First-principles data

At the OFR2 level, monoclinic C₂H₁₀N₂OS₃W (space group No. 14) shows a calculated band gap of 2.67 eV.
According to r²SCAN+rVV10, AlB2-type chromium diboride (remark: doubtful) has an elastic constant C44 of 174.2 GPa, a Poisson's ratio (Hill average) of 0.188, a longitudinal speed of sound in a polycrystal of 9.986 km/s, a transverse speed of sound in a polycrystal of 6.192 km/s and an elastic Debye temperature of 1023 K. When it is measured, the C44 is 143.1 GPa (single crystal, 300 K, rectangular parallelepiped resonance), the Poisson's ratio is 0.206 (single crystal, 300 K, rectangular parallelepiped resonance) and the Debye temperature is 726 K.